First-principles data

Mo, at 2.5 GPa; DFT (r2SCAN); electron-phonon interaction constant lambda: 0.417; mean free path l_e of conduction electrons at 300 K: 13.51 nm; vs lab value: Mo (bcc, Im-3m) at ambient pressure: electron–phonon coupling constant = 0.41
SnGeSi4 in I-4m2; DFT (PBEsol); θ_D from elastic constants: 428.9 K
ZnMgSSe in Pmm2, (010)-plane biaxial strain: +2.4%; DFT (PBEsol); hole effective mass (harmonic mean over directions): 0.381 m₀; G_VRH: 22.09 GPa; Hill Young's modulus E_H: 58.31 GPa; strain energy E_s: 7.448 meV per atom; average in-plane stress (tensile positive): 2.428 GPa
Nb2C in P-3m1; DFT (PBEsol); mean density of states in a window of roughly ±0.2 eV centred on E_F: 0.480 states/eV per atom; free-carrier plasma energy averaged over all directions: 3.191 eV; in-plane Drude plasma frequency: 3.165 eV; Drude plasma frequency for light polarized along c: 3.242 eV; mean ρ_0 × λ over crystal directions: 19.42 10⁻¹⁶ Ω m²; basal-plane ρλ: 19.36 10⁻¹⁶ Ω m²
rhombohedral YOF in R-3m; DFT (PBEsol); E_f: -3.98 eV atom⁻¹; vs lab value: formation enthalpy = -1235 kJ/mol (powder, 298 K, oxide melt drop solution calorimetry)
Na3K5S4 in P-43m; r2SCAN+D4 (remark: doubtful); hole effective mass (harmonic mean over directions): 4.659 m₀
body-centered cubic Sn; GFN1-xTB (tight binding); relative energy (diamond lattice taken as zero): -1118 meV per atom
Y4As3P in Pm-3m; DFT (PBEsol); V/N: 23.3 Å^3/atom